Computed values

r²SCAN+U run on CaNiP₂O₇ in P1̄ finished: volume = 11.3 Å³ per atom; vs lab value: volume 11.32 Å³/atom (diffraction)
r²SCAN+rVV10 run on Sc₄GeTe₄ in P2₁/m finished: volume = 27.0 Å³ per atom
r²SCAN run on Pt2Hf8N7 in R-3m finished: volume = 12.8 Å³ per atom
r²SCAN run on YbCoSi in Pnma finished: volume = 16.1 Å³ per atom
r²SCAN+D4 run on ZrBi₃ in I4/mcm finished: volume = 28.9 Å³ per atom
r²SCAN run on AgTi₃Se₆ in P3̄1m finished: volume = 22.4 Å³ per atom
r²SCAN run on ReRuAlSi₂ in P3m1 finished: volume = 14.7 Å³ per atom
r²SCAN+rVV10 run on Ni₁₁Ge₃Se₂ in I4/mmm finished: volume = 12.7 Å³ per atom
r²SCAN run on Th₂N in R3̄m finished: volume = 23.6 Å³ per atom
r²SCAN run on ScB3C3 in R-3c finished: volume = 10.3 Å³ per atom
r²SCAN run on PdSi₉ in R3̄m, no spin finished: volume = 19.3 Å³ per atom
r²SCAN+rVV10 run on cubic inverse perovskite Sr₃SiO finished: volume = 25.2 Å³ per atom; vs lab value: Sr3SiO (Pnma): volume 25.54 Å³/atom (diffraction)
r²SCAN run on LiZn₄P₁₁ in F4̄3m finished: volume = 17.9 Å³ per atom
r²SCAN run on Li₁₁Ti₂₄N₃₆ in Pmmm finished: volume = 9.4 Å³ per atom
r²SCAN run on potassium hexafluoroarsenate(V) in R3̄ finished: volume = 13.8 Å³ per atom; vs lab value: volume 14.17 Å³/atom (291 K, diffraction)
r²SCAN run on Li₁₁Ti₅O₁₆ in P1̄ finished: volume = 8.8 Å³ per atom
r²SCAN run on lanthanum oxide bromide in P4/nmm finished: volume = 21.9 Å³ per atom; vs lab value: volume 21.07 Å³/atom (diffraction)
r²SCAN run on Si₂As₂H₇ in P1̄ finished: volume = 16.4 Å³ per atom
r²SCAN+rVV10 run on BiO(HCO3) in C2/m finished: volume = 10.9 Å³ per atom
r²SCAN+rVV10 run on BaLu₂Hf₄S₁₂ in P1̄ finished: volume = 25.1 Å³ per atom
r²SCAN run on MgTi₄N₅ in I4/m finished: volume = 9.5 Å³ per atom
r²SCAN+U run on AlTi₃O₈ in P1̄, no spin finished: volume = 11.4 Å³ per atom
r²SCAN run on ScZr2NbC2N2 in R-3m finished: volume = 11.9 Å³ per atom
r²SCAN run on K₂SnCl₃F in Cc finished: volume = 27.5 Å³ per atom